[SevenNet-0 (machine-learned potential)] LaIrSi3 (I4mm): volume = 18.4 Å³/atom [measured: volume 18.04 Å³/atom (diffraction)]
[PBEsol] ZnIn2S4 (I41/amd): lattice constant a = 7.488 Å, lattice constant c = 10.57 Å